wurtzite InAs; PBE; volume: 29.6 Å³ per atom; vs measured: InAs (F-43m): volume = 27.79 Å³/atom (diffraction)
Sr2RuSnO6 (space group I4/m); MACE-MPA-0 (machine-learned potential); lowest optical phonon at the zone centre (negative if imaginary): -70.82 cm⁻¹
BaPO3 (space group P21/c), uniaxial [100] strain of +3%, laterally clamped; PBE; electron effective mass: 1.11 electron masses
Sn2Ge3Si3 (space group Cm); PET-OMAD-S (machine-learned potential); formation energy: 0.06 eV per atom